Relaxed structures from a DFT study of interstitial Mn in SrBi2Ta2O9 (Cmc21)

They can include metastable forms and reference structures, such as a clean host or a free molecule. Learned potentials proposed many of the starting structures, and made any amorphous part.

A periodic cell (Bi36MnO162Sr18Ta36, charge +5, atomic moments summing to 1.9 μB), relaxed in r2SCAN with forces of up to 0.10 eV/Å left:
253
Lattice="12.5713 8.3291 0 12.5713 -8.3291 0 0 0 -16.6749" pbc="T T T"
Bi 7.552 -1.25 -16.276
Bi 17.62 -1.314 -16.286
Bi 5.044 1.502 -16.304
Bi 20.116 1.507 -16.27
Bi 7.556 4.245 -16.275
Bi 17.572 4.314 -16.25
O 10.434 -2.697 -15.515
O 14.685 -2.72 -15.515
O 2.091 0.062 -15.501
O 23.005 0.067 -15.518
O 10.471 2.839 -15.505
O 14.72 2.842 -15.513
O 10.828 -5.505 -15.396
O 14.283 -5.514 -15.394
O 10.879 0.04 -15.387
O 14.313 0.041 -15.39
O 10.846 5.59 -15.374
O 14.266 5.592 -15.389
O 6.307 -2.716 -15.075
O 18.863 -2.728 -15.107
O 6.261 0.048 -15.089
O 18.86 0.073 -15.149
O 6.303 2.821 -15.096
O 18.84 2.844 -15.109
O 12.556 -7.18 -14.07
O 12.577 -1.642 -14.07
O 16.544 -1.063 -14.115
O 8.618 -1.006 -14.081
O 3.963 1.747 -14.089
O 21.167 1.731 -14.129
O 12.578 3.897 -14.074
O 8.619 4.506 -14.077
O 16.525 4.537 -14.102
Sr 12.572 -4.18 -13.972
Ta 10.471 -1.384 -13.988
Ta 14.685 -1.408 -14.003
Ta 2.114 1.381 -14.001
Sr 12.573 1.37 -13.97
Ta 23.03 1.379 -13.996
Ta 10.474 4.148 -13.987
Ta 14.667 4.158 -13.993
Sr 12.578 6.938 -13.967
Bi 5.023 -1.572 -13.55
Bi 7.541 -4.359 -13.529
Bi 17.601 -4.397 -13.538
Bi 20.182 -1.613 -13.543
Bi 7.565 1.168 -13.524
Bi 17.617 1.164 -13.544
O 10.438 -2.867 -12.727
O 14.695 -2.867 -12.72
O 2.125 -0.092 -12.722
O 23.016 -0.1 -12.736
O 10.44 2.678 -12.715
O 14.692 2.682 -12.721
O 10.821 -5.623 -12.615
O 14.285 -5.623 -12.616
O 10.869 -0.066 -12.605
O 14.299 -0.066 -12.613
O 10.884 5.479 -12.614
O 14.282 5.482 -12.61
O 18.905 -2.935 -12.351
O 18.886 -0.155 -12.394
O 6.297 -2.876 -12.329
O 6.259 -0.107 -12.32
O 6.313 2.663 -12.308
O 18.848 2.652 -12.348
O 8.612 -4.572 -11.26
O 16.535 -4.538 -11.297
O 12.556 -3.966 -11.334
O 3.951 -1.817 -11.288
O 21.198 -1.807 -11.348
O 8.612 0.952 -11.325
O 12.546 1.621 -11.289
O 12.579 7.165 -11.306
Sr 12.567 -6.966 -11.216
Ta 10.474 -4.196 -11.222
Ta 14.676 -4.215 -11.234
Sr 12.568 -1.428 -11.225
O 16.52 0.988 -11.207
Ta 10.456 1.362 -11.218
Ta 14.656 1.351 -11.224
Sr 12.57 4.139 -11.206
Ta 10.476 6.902 -11.224
Ta 14.667 6.908 -11.223
Bi 17.632 -1.405 -10.907
Bi 7.542 -1.26 -10.79
Bi 5.037 1.493 -10.789
Bi 20.15 1.533 -10.816
Bi 7.565 4.251 -10.815
Bi 17.557 4.348 -10.831
O 14.578 -2.757 -9.934
O 10.515 -2.711 -9.937
O 2.129 0.049 -9.935
O 23.063 0.048 -9.949
O 10.385 2.831 -9.921
O 14.646 2.825 -9.931
O 10.9 -5.521 -9.841
O 14.277 -5.533 -9.844
O 10.872 0.03 -9.829
O 14.216 0.042 -9.829
O 10.868 5.577 -9.838
O 14.235 5.585 -9.834
O 18.833 0.022 -9.69
O 6.323 -2.78 -9.555
O 18.858 -2.78 -9.601
O 6.247 0.014 -9.56
O 6.336 2.776 -9.557
O 18.794 2.796 -9.612
O 16.483 -1.075 -8.82
O 8.596 -1.067 -8.559
Bi 17.327 1.073 -8.607
O 21.195 1.753 -8.625
O 16.505 4.532 -8.591
O 12.6 -7.178 -8.483
Sr 12.59 -4.165 -8.462
Ta 10.442 -1.37 -8.462
Ta 14.641 -1.416 -8.473
Ta 2.096 1.376 -8.454
Sr 12.551 1.38 -8.461
Ta 23.031 1.395 -8.463
O 3.963 1.767 -8.547
O 12.524 3.896 -8.493
Ta 14.669 4.183 -8.453
O 8.618 4.672 -8.463
O 12.596 -1.583 -8.413
Ta 10.494 4.167 -8.429
Sr 12.557 6.955 -8.432
Bi 17.581 -4.485 -8.052
Bi 7.434 -4.384 -8.109
Bi 20.129 -1.747 -7.997
Bi 5.016 -1.622 -7.989
Bi 7.497 1.131 -8.006
O 10.458 -2.856 -7.188
O 14.724 -2.849 -7.151
O 2.139 -0.08 -7.152
O 23.025 -0.069 -7.163
O 14.696 2.717 -7.159
O 10.84 -5.612 -7.066
O 14.323 -5.592 -7.051
O 10.407 2.702 -7.139
O 10.895 5.511 -7.053
O 14.252 5.501 -7.06
O 10.808 -0.042 -7.047
O 14.499 -0.031 -7.04
O 18.754 2.274 -6.968
O 18.088 -0.108 -6.87
O 6.235 -3.013 -6.824
O 6.247 -0.155 -6.752
O 6.289 2.624 -6.787
O 18.798 -2.897 -6.745
O 21.184 -1.821 -5.835
O 12.593 1.589 -5.8
Sr 12.585 -6.952 -5.678
O 8.638 -4.519 -5.73
O 16.583 -4.46 -5.699
Ta 14.729 -4.207 -5.665
Ta 10.57 -4.121 -5.697
O 12.566 -3.945 -5.735
O 3.94 -1.844 -5.75
Sr 12.6 -1.387 -5.658
O 8.546 0.998 -5.659
Ta 10.363 1.347 -5.661
Ta 14.5 1.422 -5.669
Ta 10.445 6.916 -5.67
Ta 14.639 6.924 -5.659
O 12.577 7.185 -5.702
Mn 18.185 1.26 -5.642
Sr 12.537 4.178 -5.633
O 16.549 1.497 -5.385
Bi 17.46 -1.738 -5.277
Bi 5.09 1.48 -5.202
Bi 17.485 4.45 -5.161
Bi 7.557 -1.285 -5.131
Bi 20.91 1.788 -5.074
Bi 7.593 4.249 -5.139
O 18.725 0.033 -4.513
O 10.495 -2.682 -4.417
O 14.67 -2.709 -4.399
O 2.144 0.07 -4.38
O 22.939 0.09 -4.404
O 18.873 2.561 -4.432
O 10.485 2.837 -4.394
O 14.509 2.884 -4.38
O 10.807 -5.539 -4.322
O 14.302 -5.518 -4.269
O 10.893 0.068 -4.284
O 14.322 0.062 -4.285
O 10.841 5.61 -4.268
O 14.267 5.604 -4.261
O 18.838 -2.789 -3.99
O 6.264 -2.713 -3.979
O 6.27 0.033 -3.965
O 6.348 2.781 -3.971
O 12.551 -7.207 -3.006
O 12.576 -1.61 -2.979
O 8.631 -1.05 -3.035
O 16.546 -1.074 -2.972
O 21.242 1.828 -2.971
O 8.605 4.515 -2.999
O 16.516 4.49 -3.009
Sr 12.601 -4.14 -2.873
Ta 10.502 -1.376 -2.887
Ta 14.692 -1.386 -2.879
Ta 2.163 1.387 -2.881
O 3.994 1.713 -2.904
O 12.534 3.952 -2.91
Ta 10.49 4.153 -2.871
Ta 14.659 4.168 -2.873
Sr 12.58 6.907 -2.852
Ta 10.61 -6.961 -2.821
Sr 12.562 1.394 -2.834
Bi 17.622 -4.397 -2.382
Bi 5.038 -1.548 -2.364
Bi 7.551 1.192 -2.407
Bi 20.204 -1.665 -2.314
Bi 17.529 1.145 -2.275
Bi 7.575 -4.313 -2.239
O 10.484 -2.866 -1.642
O 14.653 -2.874 -1.616
O 2.068 -0.08 -1.601
O 23.032 -0.1 -1.616
O 10.448 2.675 -1.604
O 14.67 2.69 -1.622
O 10.92 -5.619 -1.486
O 14.247 -5.62 -1.504
O 10.857 -0.058 -1.488
O 14.281 -0.067 -1.503
O 10.837 5.482 -1.486
O 14.276 5.497 -1.484
O 18.891 -0.148 -1.257
O 6.314 -2.851 -1.154
O 18.874 -2.932 -1.188
O 6.281 -0.105 -1.191
O 6.331 2.65 -1.181
O 18.805 2.673 -1.23
O 8.628 -4.508 -0.304
O 21.187 -1.78 -0.269
O 16.528 1.014 -0.306
O 16.533 -4.556 -0.216
O 12.55 -3.928 -0.159
O 3.958 -1.752 -0.177
O 8.604 0.999 -0.159
O 12.6 1.609 -0.175
O 12.54 7.157 -0.17
Ta 10.525 -4.163 -0.093
Ta 14.692 -4.2 -0.113
Sr 12.586 -1.4 -0.077
Ta 10.441 1.354 -0.09
Ta 14.635 1.37 -0.098
Sr 12.564 4.141 -0.073
Ta 10.497 6.902 -0.078
Ta 14.68 6.907 -0.097
Sr 12.603 -6.971 -0.035

A periodic cell (Bi36MnO162Sr18Ta36, charge +2, atomic moments summing to 2.9 μB), relaxed in r2SCAN:
253
Lattice="12.5713 8.3291 0 12.5713 -8.3291 0 0 0 -16.6749" pbc="T T T"
Bi 7.563 -1.227 -16.303
Bi 17.606 -1.249 -16.284
Bi 5.046 1.538 -16.3
Bi 20.108 1.548 -16.298
Bi 7.556 4.304 -16.292
Bi 17.598 4.339 -16.298
O 10.424 -2.705 -15.523
O 14.693 -2.699 -15.522
O 2.124 0.075 -15.519
O 23.026 0.063 -15.511
O 10.462 2.847 -15.512
O 14.684 2.85 -15.513
O 10.84 -5.505 -15.407
O 14.284 -5.505 -15.392
O 10.883 0.044 -15.396
O 14.255 0.045 -15.387
O 10.874 5.598 -15.397
O 14.274 5.604 -15.395
O 6.306 -2.69 -15.116
O 18.866 -2.702 -15.1
O 6.285 0.079 -15.103
O 18.876 0.077 -15.108
O 6.313 2.85 -15.105
O 18.849 2.864 -15.118
O 12.574 -7.18 -14.085
O 12.566 -1.652 -14.082
O 8.625 -1.006 -14.107
O 16.524 -1.014 -14.101
O 3.966 1.766 -14.103
O 21.185 1.753 -14.109
O 12.576 3.918 -14.076
O 8.632 4.547 -14.099
O 16.528 4.543 -14.118
Ta 10.468 -6.933 -14.009
Sr 12.569 -4.172 -13.991
Ta 10.475 -1.378 -14.006
Ta 14.668 -1.382 -14.009
Ta 2.117 1.396 -14.007
Sr 12.571 1.396 -13.978
Ta 10.482 4.168 -13.999
Ta 14.678 4.176 -14.005
Sr 12.581 6.951 -13.982
Bi 17.618 -4.357 -13.529
Bi 7.55 -4.344 -13.53
Bi 5.046 -1.561 -13.536
Bi 20.146 -1.576 -13.533
Bi 7.558 1.201 -13.524
Bi 17.602 1.191 -13.533
O 10.448 -2.866 -12.742
O 14.685 -2.863 -12.743
O 2.128 -0.086 -12.74
O 23.034 -0.084 -12.737
O 10.456 2.689 -12.734
O 14.698 2.69 -12.738
O 10.866 -5.611 -12.623
O 14.282 -5.612 -12.622
O 10.876 -0.062 -12.615
O 14.267 -0.062 -12.619
O 10.884 5.496 -12.617
O 14.28 5.496 -12.619
O 6.308 -2.877 -12.34
O 18.866 -2.872 -12.325
O 6.28 -0.097 -12.326
O 18.892 -0.097 -12.33
O 6.323 2.684 -12.326
O 18.862 2.659 -12.34
O 8.617 -4.567 -11.33
O 16.539 -4.542 -11.332
O 12.569 -3.942 -11.298
O 3.965 -1.797 -11.327
O 21.204 -1.778 -11.334
O 8.63 0.983 -11.323
O 16.525 0.978 -11.315
O 12.573 1.632 -11.298
O 12.586 7.188 -11.297
Sr 12.582 -6.949 -11.221
Ta 10.467 -4.18 -11.234
Ta 14.687 -4.184 -11.241
Sr 12.577 -1.411 -11.212
Ta 10.475 1.37 -11.229
Ta 14.675 1.367 -11.232
Sr 12.584 4.152 -11.209
Ta 10.483 6.925 -11.229
Ta 14.686 6.924 -11.232
Bi 17.614 -1.279 -10.806
Bi 7.557 -1.221 -10.755
Bi 5.055 1.56 -10.755
Bi 20.105 1.554 -10.796
Bi 17.586 4.362 -10.762
Bi 7.571 4.344 -10.745
O 10.465 -2.7 -9.963
O 14.68 -2.71 -9.964
O 2.157 0.069 -9.957
O 23.027 0.077 -9.959
O 14.704 2.84 -9.957
O 10.432 2.856 -9.956
O 14.296 -5.508 -9.85
O 10.859 -5.513 -9.844
O 10.889 0.049 -9.837
O 14.264 0.047 -9.84
O 10.887 5.603 -9.843
O 14.277 5.598 -9.849
O 6.316 -2.711 -9.55
O 18.857 -2.695 -9.552
O 6.282 0.075 -9.55
O 18.851 0.07 -9.591
O 18.821 2.815 -9.564
O 6.329 2.86 -9.551
O 12.608 -7.182 -8.551
O 8.627 -1.002 -8.553
O 16.525 -1.008 -8.606
O 16.532 4.55 -8.582
Ta 10.507 -6.931 -8.465
Sr 12.599 -4.159 -8.47
O 12.586 -1.637 -8.509
Ta 10.472 -1.368 -8.46
Ta 14.666 -1.386 -8.46
Ta 2.127 1.402 -8.461
O 3.978 1.788 -8.544
O 12.575 3.921 -8.536
Ta 10.484 4.175 -8.457
Ta 14.686 4.178 -8.459
O 8.64 4.638 -8.515
Sr 12.586 1.398 -8.43
O 21.217 1.743 -8.405
Sr 12.601 6.948 -8.446
Bi 17.486 1.165 -8.218
Bi 7.452 -4.379 -7.959
Bi 17.622 -4.359 -7.992
Bi 5.049 -1.537 -7.992
Bi 7.566 1.209 -7.974
Bi 20.098 -1.564 -7.942
O 10.449 -2.86 -7.188
O 14.717 -2.859 -7.182
O 2.127 -0.065 -7.176
O 23.12 -0.09 -7.179
O 10.454 2.695 -7.182
O 14.673 2.707 -7.178
O 10.949 -5.608 -7.072
O 14.292 -5.596 -7.065
O 10.88 -0.058 -7.063
O 14.314 -0.054 -7.062
O 10.921 5.479 -7.057
O 14.316 5.499 -7.064
O 6.29 -2.85 -6.768
O 6.279 -0.075 -6.777
O 18.714 0.024 -6.762
O 6.337 2.708 -6.771
O 18.611 2.713 -6.817
O 18.826 -2.829 -6.745
O 8.692 -4.654 -5.787
O 16.562 -4.514 -5.753
O 12.583 -3.889 -5.761
O 3.979 -1.709 -5.763
O 21.231 -1.698 -5.799
O 8.623 0.992 -5.774
O 12.62 7.153 -5.76
Sr 12.626 -6.977 -5.675
Ta 14.717 -4.186 -5.677
Ta 10.595 -4.137 -5.691
Ta 2.11 -1.394 -5.67
Sr 12.602 -1.359 -5.652
O 16.522 1.066 -5.749
Ta 10.467 1.37 -5.673
Ta 14.671 1.386 -5.669
O 12.579 1.613 -5.74
Sr 12.61 4.136 -5.655
Ta 10.535 6.88 -5.686
Mn 18.603 1.466 -5.381
Bi 21.17 1.503 -5.447
Bi 17.509 -1.401 -5.152
Bi 7.543 -1.22 -5.192
Bi 5.073 1.553 -5.199
Bi 7.551 4.323 -5.171
Bi 17.477 4.455 -5.203
O 10.457 -2.704 -4.412
O 14.685 -2.705 -4.411
O 23.161 0.006 -4.371
O 2.116 0.083 -4.395
O 10.457 2.84 -4.394
O 14.685 2.86 -4.394
O 10.953 -5.511 -4.31
O 14.285 -5.502 -4.284
O 10.875 0.047 -4.282
O 14.299 0.053 -4.274
O 10.905 5.567 -4.296
O 14.301 5.601 -4.282
O 18.686 0.111 -4.093
O 18.577 2.786 -4.066
O 6.292 -2.711 -3.997
O 18.836 -2.697 -3.988
O 6.282 0.084 -3.995
O 6.337 2.861 -3.991
O 21.297 1.727 -3.236
O 12.574 -1.633 -2.983
O 16.523 -1.118 -2.984
O 8.622 -1.02 -2.997
O 3.986 1.76 -2.984
O 12.579 3.914 -2.951
O 8.634 4.568 -3.003
O 16.512 4.588 -2.963
O 12.594 -7.191 -2.949
Ta 10.598 -6.944 -2.861
Sr 12.601 -4.148 -2.851
Ta 10.47 -1.373 -2.89
Ta 14.654 -1.389 -2.885
Ta 2.148 1.4 -2.887
Sr 12.58 1.39 -2.869
Ta 10.484 4.166 -2.889
Ta 14.674 4.17 -2.875
Sr 12.593 6.928 -2.873
Bi 7.445 -4.404 -2.482
Bi 17.611 -4.361 -2.385
Bi 5.034 -1.571 -2.391
Bi 20.138 -1.588 -2.367
Bi 7.556 1.192 -2.398
Bi 17.514 1.16 -2.339
O 10.484 -2.859 -1.631
O 14.649 -2.874 -1.621
O 2.137 -0.088 -1.627
O 23.029 -0.065 -1.605
O 10.455 2.693 -1.616
O 14.717 2.682 -1.615
O 10.884 -5.616 -1.506
O 14.283 -5.62 -1.5
O 10.878 -0.061 -1.501
O 14.288 -0.066 -1.497
O 10.884 5.499 -1.508
O 14.26 5.491 -1.489
O 6.312 -2.909 -1.236
O 18.871 -2.903 -1.203
O 6.286 -0.11 -1.198
O 18.858 -0.131 -1.22
O 18.814 2.624 -1.245
O 6.315 2.663 -1.201
O 8.614 -4.565 -0.312
O 21.205 -1.776 -0.258
O 16.528 -4.546 -0.219
O 12.562 -3.945 -0.17
O 3.958 -1.787 -0.213
O 8.63 0.991 -0.205
O 16.516 0.973 -0.164
O 12.579 1.624 -0.19
O 12.574 7.189 -0.188
Sr 12.591 -6.946 -0.056
Ta 10.451 -4.172 -0.119
Ta 14.676 -4.184 -0.107
Sr 12.571 -1.414 -0.086
Ta 10.476 1.369 -0.106
Ta 14.662 1.37 -0.095
Sr 12.575 4.148 -0.082
Ta 10.492 6.918 -0.105
Ta 14.678 6.922 -0.112

A periodic cell (Bi36MnO162Sr18Ta36, charge +4, atomic moments summing to 2.9 μB), relaxed in r2SCAN:
253
Lattice="12.5713 8.3291 0 12.5713 -8.3291 0 0 0 -16.6749" pbc="T T T"
Bi 17.608 -1.291 -16.303
Bi 7.56 -1.231 -16.296
Bi 5.05 1.515 -16.315
Bi 20.107 1.514 -16.3
Bi 7.558 4.261 -16.29
Bi 17.578 4.331 -16.278
O 23.015 0.091 -15.564
O 10.413 -2.682 -15.539
O 14.685 -2.716 -15.53
O 2.109 0.069 -15.514
O 14.707 2.84 -15.52
O 10.467 2.856 -15.529
O 10.822 -5.488 -15.401
O 14.281 -5.508 -15.404
O 14.292 0.044 -15.401
O 10.878 0.051 -15.393
O 10.855 5.607 -15.384
O 14.272 5.598 -15.402
O 18.859 0.076 -15.151
O 6.305 -2.7 -15.101
O 18.867 -2.714 -15.12
O 6.271 0.064 -15.098
O 6.306 2.835 -15.108
O 18.842 2.851 -15.14
O 12.562 -7.179 -14.091
O 12.571 -1.643 -14.093
O 8.622 -1.001 -14.09
O 16.533 -1.046 -14.125
O 21.169 1.73 -14.135
O 3.963 1.762 -14.099
O 12.578 3.909 -14.088
O 8.626 4.526 -14.092
O 16.528 4.536 -14.129
Sr 12.571 -4.174 -13.98
Ta 10.473 -1.371 -14
Ta 14.676 -1.395 -14.017
Ta 2.116 1.391 -14.009
Sr 12.579 1.383 -13.983
Ta 23.028 1.387 -14.016
Ta 10.479 4.154 -13.999
Ta 14.674 4.166 -14.006
Sr 12.584 6.943 -13.977
Bi 5.039 -1.556 -13.554
Bi 20.165 -1.605 -13.553
Bi 17.604 1.179 -13.562
Bi 17.603 -4.383 -13.538
Bi 7.544 -4.344 -13.547
Bi 7.564 1.186 -13.521
O 10.45 -2.87 -12.756
O 23.019 -0.11 -12.773
O 14.685 -2.863 -12.739
O 2.129 -0.085 -12.736
O 10.447 2.677 -12.739
O 14.694 2.69 -12.732
O 10.835 -5.627 -12.625
O 14.278 -5.617 -12.627
O 10.877 -0.065 -12.61
O 14.286 -0.063 -12.625
O 10.886 5.479 -12.619
O 14.287 5.49 -12.623
O 18.886 -0.122 -12.387
O 18.855 2.65 -12.381
O 6.303 -2.875 -12.346
O 18.885 -2.902 -12.345
O 6.27 -0.102 -12.323
O 6.315 2.673 -12.319
O 8.608 -4.564 -11.329
O 16.533 -4.539 -11.326
O 12.557 -3.957 -11.325
O 3.957 -1.809 -11.307
O 21.2 -1.795 -11.35
O 8.626 0.96 -11.329
O 16.523 0.984 -11.259
O 12.556 1.632 -11.296
O 12.583 7.182 -11.314
Sr 12.567 -6.951 -11.222
Ta 10.463 -4.183 -11.241
Ta 14.676 -4.199 -11.246
Sr 12.574 -1.421 -11.219
Ta 10.472 1.365 -11.228
Ta 14.67 1.358 -11.232
Sr 12.579 4.149 -11.216
Ta 10.478 6.915 -11.241
Ta 14.673 6.92 -11.234
Bi 17.618 -1.347 -10.875
Bi 20.128 1.532 -10.868
Bi 7.554 -1.243 -10.774
Bi 5.043 1.531 -10.772
Bi 7.567 4.306 -10.786
Bi 17.56 4.377 -10.811
O 10.474 -2.688 -9.972
O 14.617 -2.736 -9.955
O 23.04 0.081 -9.992
O 10.39 2.859 -9.954
O 14.286 -5.519 -9.854
O 2.146 0.058 -9.948
O 14.669 2.831 -9.941
O 14.247 5.597 -9.85
O 10.864 -5.498 -9.845
O 14.237 0.04 -9.841
O 10.885 0.053 -9.83
O 10.876 5.605 -9.842
O 18.852 0.041 -9.684
O 6.316 -2.75 -9.558
O 18.849 -2.739 -9.585
O 6.267 0.043 -9.555
O 6.331 2.818 -9.554
O 18.803 2.779 -9.638
O 16.511 -1.065 -8.727
O 8.618 -1.001 -8.562
O 16.509 4.558 -8.598
O 12.595 -7.172 -8.534
Ta 10.459 -6.93 -8.479
Sr 12.588 -4.167 -8.473
O 12.577 -1.619 -8.459
Ta 10.461 -1.369 -8.467
Ta 14.666 -1.401 -8.474
Bi 17.436 1.156 -8.484
Ta 2.103 1.392 -8.466
O 3.964 1.781 -8.538
O 21.183 1.756 -8.54
O 12.541 3.919 -8.526
Ta 10.487 4.171 -8.462
Ta 14.671 4.189 -8.461
O 8.633 4.679 -8.487
Sr 12.58 1.393 -8.444
Sr 12.573 6.963 -8.449
Bi 7.42 -4.446 -8.023
Bi 17.6 -4.416 -8.025
Bi 5.051 -1.569 -8.008
Bi 20.103 -1.646 -7.978
Bi 7.539 1.178 -8.008
O 10.414 -2.875 -7.208
O 14.708 -2.853 -7.166
O 2.103 -0.063 -7.162
O 23.035 -0.089 -7.213
O 10.451 2.699 -7.177
O 14.68 2.729 -7.169
O 10.875 -5.637 -7.062
O 14.296 -5.587 -7.066
O 10.853 -0.049 -7.051
O 14.409 -0.04 -7.062
O 14.259 5.516 -7.067
O 18.541 2.603 -6.963
O 10.903 5.5 -7.049
O 18.498 0.001 -6.868
O 6.287 -2.893 -6.782
O 6.271 -0.095 -6.768
O 6.321 2.68 -6.778
O 18.808 -2.86 -6.749
O 8.667 -4.68 -5.758
O 12.547 -3.927 -5.751
O 3.954 -1.765 -5.765
O 21.189 -1.761 -5.839
O 12.626 1.608 -5.761
Sr 12.602 -6.954 -5.691
O 16.568 -4.498 -5.733
Ta 14.729 -4.2 -5.681
Ta 10.567 -4.128 -5.703
Sr 12.608 -1.371 -5.666
O 8.59 1.024 -5.73
Ta 10.414 1.364 -5.678
Ta 14.598 1.408 -5.672
Ta 10.475 6.892 -5.708
Ta 14.664 6.934 -5.672
O 12.563 7.199 -5.691
O 16.553 1.221 -5.594
Mn 18.317 1.368 -5.577
Sr 12.573 4.16 -5.641
Bi 17.505 -1.552 -5.199
Bi 7.548 -1.257 -5.172
Bi 5.095 1.506 -5.222
Bi 7.563 4.273 -5.181
Bi 17.514 4.462 -5.215
Bi 21.052 1.582 -5.121
O 22.883 0.201 -4.522
O 10.443 -2.676 -4.442
O 14.663 -2.717 -4.409
O 2.135 0.077 -4.389
O 10.484 2.871 -4.426
O 14.624 2.871 -4.388
O 10.85 -5.509 -4.298
O 14.285 -5.516 -4.283
O 10.882 0.076 -4.285
O 14.313 0.051 -4.286
O 18.68 0.08 -4.295
O 18.772 2.644 -4.349
O 14.295 5.601 -4.282
O 10.832 5.66 -4.254
O 18.829 -2.761 -3.997
O 6.287 -2.703 -3.996
O 6.277 0.056 -3.988
O 6.345 2.813 -3.991
O 12.546 -7.239 -3.025
O 12.565 -1.621 -3.003
O 16.535 -1.121 -2.98
O 8.623 -1.029 -3.014
O 21.245 1.792 -3.035
O 12.554 3.951 -2.963
O 8.618 4.538 -2.993
O 16.534 4.533 -2.985
Sr 12.603 -4.131 -2.88
Ta 10.482 -1.371 -2.9
Ta 14.668 -1.388 -2.894
Ta 2.17 1.394 -2.895
Sr 12.575 1.399 -2.861
O 3.994 1.728 -2.937
Ta 10.488 4.159 -2.884
Ta 14.69 4.171 -2.885
Sr 12.613 6.887 -2.856
Ta 10.633 -6.947 -2.817
Bi 17.626 -4.378 -2.399
Bi 5.048 -1.562 -2.392
Bi 7.564 1.191 -2.409
Bi 7.553 -4.334 -2.308
Bi 20.197 -1.652 -2.336
Bi 17.546 1.132 -2.342
O 10.485 -2.878 -1.666
O 23.031 -0.137 -1.685
O 14.628 -2.875 -1.625
O 2.089 -0.077 -1.617
O 10.456 2.672 -1.636
O 14.679 2.692 -1.625
O 10.916 -5.639 -1.481
O 14.236 -5.624 -1.518
O 10.866 -0.067 -1.498
O 14.28 -0.067 -1.514
O 10.871 5.468 -1.486
O 14.281 5.495 -1.494
O 18.884 -0.146 -1.252
O 18.817 2.647 -1.269
O 6.328 -2.864 -1.187
O 18.877 -2.924 -1.205
O 6.285 -0.102 -1.2
O 6.326 2.657 -1.196
O 8.631 -4.525 -0.354
O 21.203 -1.776 -0.287
O 16.524 0.986 -0.277
O 16.524 -4.55 -0.237
O 12.539 -3.931 -0.17
O 3.964 -1.761 -0.198
O 8.62 1 -0.194
O 12.588 1.612 -0.192
O 12.555 7.174 -0.189
Ta 14.686 -4.193 -0.123
Ta 10.508 -4.147 -0.102
Sr 12.584 -1.395 -0.089
Ta 10.464 1.363 -0.108
Ta 14.658 1.369 -0.111
Sr 12.581 4.138 -0.083
Ta 10.507 6.904 -0.099
Ta 14.688 6.915 -0.109
Sr 12.613 -6.964 -0.027
